Calculated properties

We ran B3LYP on PdGa (space group P213) and found that its V/N is 15.8 Å³/atom. When PdGa (P213) is measured, the volume is 14.68 Å³/atom (295 K, diffraction).
We ran HSEsol on Na3Si17 (space group Fd-3m) and found that its V/N is 19.6 Å³/atom.
We ran r2SCANh on potassium ferrite (space group Pbca) and found that its V/N is 15.4 Å³/atom. In the lab, it shows a volume of 15.55 Å³/atom (diffraction).
When M'-YTaO4 (space group P2/c) is calculated with SCAN, the V/N is 12.2 Å³/atom. As measured, it has a volume of 12.25 Å³/atom (diffraction).